{"compound": "AgAl8", "space_group": "I4/mmm", "method": "LDA", "V/N [A^3/atom]": 15.7}
{"compound": "hexagonal BaBr2", "method": "HSE06", "V/N [A^3/atom]": 34.3, "experimental value": "BaBr2 (Pnma): volume 33.90 Å³/atom (diffraction)"}
{"compound": "AgPd2AuO4", "space_group": "P2/m", "method": "HSE06", "calculated widest band gap in the vicinity of the Fermi level [eV]": 0.743, "calculated highest occupied to lowest unoccupied eigenvalue gap [eV]": 0.743}
{"compound": "tetragonal Ti3Cu2", "space_group": "I4/mmm, No. 139", "system": "(110) surface plane, 8.7 Å slab", "method": "HISS", "E_vac − EF [eV]": 4.44}
{"compound": "rhombohedral Ca2LaN2", "space_group": "R-3m, No. 166", "system": "(11-20) surface plane, 5.5 Å slab", "method": "r2SCAN", "mean nearest-neighbour distance [Å]": 2.290, "film thickness t from the outermost nuclear positions [Å]": 3.594, "minimum distance between any two atoms [Å]": 2.206}
{"compound": "beta-CoGa", "system": "Pd on the Co site (Pd_Co), 1 out of 16", "method": "PET-OMat-S (machine-learned potential)", "substitution energy [eV]": -0.16}
{"compound": "Sn3Si2GeN8", "space_group": "Cm", "method": "rev-vdW-DF2", "remark": "doubtful: it includes the strain energy of another functional's geometry", "excess enthalpy over a mechanical mixture of Imm2 Sn3Ge3N8 and Imm2 Sn3Si3N8 [meV atom⁻¹]": 17.13}
{"compound": "trigonal Co2GaGe2", "space_group": "P-3m1, No. 164", "system": "(0001) surface plane, 14.1 Å slab", "method": "r2SCAN", "E_vac − EF [eV]": 4.84}